Simulation summary

compound & symmetry & system & method & remark & maximum zone-center phonon frequency (no LO-TO splitting) [cm^-1] & expt. \\
\hline
CdPb3S3Se & R3m & - & SevenNet-0 (machine-learned potential) & without LO-TO splitting & 252 & - \\
CaPbTe2 & P4/mmm, no. 123 & - & r2SCAN & without LO-TO splitting & 152 & - \\
RbK2ReO4 & I-4 & -0.8% biaxial strain in the (001) plane & LC-ωPBE & without LO-TO splitting & 914 & - \\
C6Br4O6Ru2 & C2/m & at 2 GPa & r²SCAN+D3(BJ) & without LO-TO splitting & 2187 & - \\
AlBN2 & R3m, no. 160 & - & r2SCAN & without LO-TO splitting & 1025 & - \\
In5NAs3Sb & R3m & at 1 GPa & r2SCAN & without LO-TO splitting & 513 & - \\
Pb6SSe5 & C2/m, no. 12 & (100)-plane biaxial strain: -1% & r2SCAN & without LO-TO splitting & 169 & - \\
Sr2AuO4 & I4/mmm, no. 139 & constrained to the Sr2CuO4 lattice & MACE-MPA-0 (machine-learned potential) & without LO-TO splitting & 786 & - \\
YNi4Cu & F-43m, no. 216 & - & PBEsol & without LO-TO splitting & 352 & - \\
InGaTe2 & P3m1, no. 156 & - & r²SCAN+D3(BJ) & without LO-TO splitting & 248 & - \\
Pb4SSe2Te & P2/m & - & GFN1-xTB (tight binding) & without LO-TO splitting & 225 & - \\
YGe2 & P6/mmm & - & HSE06 & without LO-TO splitting & 200 & - \\
MgCd4Te5 & R3m, no. 160 & [1-100] axis strained uniaxially by +1.5% & PBEsol & without LO-TO splitting & 259 & - \\
NaLaHgBr6 & P312, no. 149 & 1 GPa & r2SCAN & without LO-TO splitting & 166 & - \\
Ca2CdP2 & P3m1, no. 156 & - & PBEsol & without LO-TO splitting & 317 & - \\
Ga3AlPAs3 & P3m1, no. 156 & +2% biaxial strain in (0001), no Poisson relaxation & GFN1-xTB (tight binding) & without LO-TO splitting & 325 & - \\
HOF & P212121, no. 19 & 3 GPa & HSE06+D3 & without LO-TO splitting & 3433 & - \\
CsAuMgTe2 & Cmme & +1.5% biaxial strain in the (010) plane & SevenNet-0 (machine-learned potential) & without LO-TO splitting & 237 & - \\
MgFeO2 & I41/amd, no. 141 & - & PBEsol & without LO-TO splitting & 484 & - \\
GeSnS3Te & P3m1 & -0.5% biaxial strain in the (0001) plane & r²SCAN+D3(BJ) & without LO-TO splitting & 357 & - \\
rock-salt InN & Fm-3m & -1% uniaxial strain along [111] & r2SCAN & without LO-TO splitting & 289 & InN (F-43m): highest zone-centre phonon = 457 cm⁻¹ (film, Raman scattering) \\
SeOF2 & P1 & - & optPBE-vdW & without LO-TO splitting & 942 & - \\
Pt5Al & P4/mmm & - & PET-OMAD-S (machine-learned potential) & without LO-TO splitting & 354 & - \\
BaMn2Bi2 & I4/mmm & at 0.5 GPa & MACE-MPA-0 (machine-learned potential) & without LO-TO splitting & 157 & - \\
K2HOCl & P21/m, no. 11 & [001] axis strained uniaxially by +2% & PBEsol & without LO-TO splitting & 3644 & - \\
Sc2BaSnO6 & R3, no. 146 & - & MACE-MPA-0 (machine-learned potential) & without LO-TO splitting & 640 & - \\
Hf2CSe & R-3m, no. 166 & - & PBEsol & without LO-TO splitting & 585 & - \\
SrHN & I4mm & - & PET-OMAD-S (machine-learned potential) & without LO-TO splitting & 3227 & - \\
Al4BAs3Sb2 & Cm, no. 8 & - & r2SCAN & without LO-TO splitting & 566 & - \\
PtNiSe4 & P2/m, no. 10 & constrained to the PtNiS4 lattice & rVV10 & without LO-TO splitting & 281 & - \\
Cs4Zn2SnSi & Amm2, no. 38 & - & PBEsol & without LO-TO splitting & 333 & - \\
K2AuBr2Cl2 & Cmmm, no. 65 & (001)-plane biaxial strain: -1.5% & HSE06 & without LO-TO splitting & 269 & - \\